Computed values

NbTaLi<sub>2</sub>O<sub>6</sub> in R-3, No. 148 (under 2.5 GPa pressure) was studied in DFT-PBE, where its hole mass (harmonic mean over directions) equals 1.805 m_e.
NbTaN in P4/nmm, No. 129 was studied in DFT-PBEsol, where its volume equals 12.9 Å³ per atom.
As measured, unstrained NbRbO3 (Amm2) has a static permittivity of 76 (powder, 200 K, dielectric measurement). Within DFT-PBEsol, orthorhombic perovskite NbRbO<sub>3</sub> (-3% biaxial strain parallel to (001)) is found to have a static permittivity of 23.8.
Ca3Cu2O4Cl2 in I4/mmm (+1% biaxial strain in the (001) plane, other dimensions held) was studied in DFT-PBEsol (remark: doubtful), where its density of states within about 0.4 eV of the Fermi level equals 0.155 states/eV per atom.
Hf3SnO8 in P-43m was studied in DFT-PBE, where its mean electron mass equals 0.74 electron masses.
As measured, Fe3Pd (Pm-3m) has a = 3.818 Å (diffraction). Within DFT-PBE, L12 Fe<sub>3</sub>Pd is found to have a density of 8.706 g/cm³, a mean distance to the nearest neighbour of 2.644 Å, a lattice constant a of 3.739 Å and a mean distance from the Fe site to its 12 nearest neighbours of 2.644 Å.
PdCoGe<sub>2</sub> in Pmn2<sub>1</sub>, No. 31 (+3% [100] uniaxial strain, lateral dimensions fixed) was studied in PET-MAD-S 1.6 (machine-learned potential), where its energy relative to the unstrained cell equals 7.310 meV/atom and its uniaxial stress, positive in tension equals 5.069 GPa.
Mo<sub>4</sub>SeS in P3m1, No. 156 was studied in r²SCAN+rVV10, where its calculated band gap equals 0.00 eV.
Pt<sub>5</sub>Gd in P6/mmm, No. 191 was studied in DFT-PBEsol, where its volume equals 17.8 Å³ per atom.
TiHfSe<sub>4</sub> in Cmmm, No. 65 was studied in DFT-PBEsol, where its volume equals 23.7 Å³ per atom.
In experiments on unstrained InCuO2 (3-layer polytype, R-3m), the highest zone-centre phonon is 678 cm⁻¹ (powder, Raman). 2H delafossite InCuO<sub>2</sub> ([11-20], [0001] shear strain component = +1.2%) was studied in DFT-PBE (remark: without LO-TO splitting), where its top optical phonon equals 676 cm⁻¹.
Within GFN1-xTB (tight binding), WNbS<sub>4</sub> in P-3m1, No. 164 (remark: doubtful: it relaxed to a cell whose proportions differ from the given one's by over 8%) is found to have a density of states within about 0.4 eV of the Fermi level of 0.490 states/eV per atom.